Calculations on Zn6WTeN8 [Pm] (-1.2% uniaxial strain along [001]) with HSE06@PBE yield a theoretical minimum direct band gap of 2.744 eV.
With MACE-MPA-0 (machine-learned potential), we obtain for Ga3AsSb2 [P3m1] a mean atomic volume of 27.8 Å3/atom.
In the lab, unstrained SrTiO3 (cubic perovskite, Pm-3m) shows a smallest direct gap of 3.77 eV (single crystal, 300 K, spectroscopic ellipsometry). With GW (G0W0 from PBEsol), we obtain for cubic strontium titanate [Pm-3m] (+2.25% uniaxial strain along [111]) a theoretical minimum direct band gap of 3.529 eV.
Measurements on WC (P-6m2) find a formation enthalpy of -37.7 kJ/mol (298 K). With TPSS, we obtain for hexagonal WC [P-6m2] (remark: doubtful: it includes the strain energy of another functional's geometry) a formation energy of -0.23 eV/atom.
Calculations on CdPbSSe [R3m] with LDA yield an electron effective mass of 0.46 m₀.
Calculations on LiNaO [P4/nmm] with LDA yield a formation energy of -1.79 eV/atom.
Calculations on SnPb3SSe2Te [Fmm2] with PET-OMat-S (machine-learned potential) yield an ω_max(Γ) of the simulation cell of 177.1 1/cm and an energy relative to the Pmmm ordering of 3.189 meV per atom.
With WC, we obtain for hexagonal close-packed nickel (at 4.5 GPa) (remark: doubtful) an average Fermi velocity of 2.020 10⁵ m/s.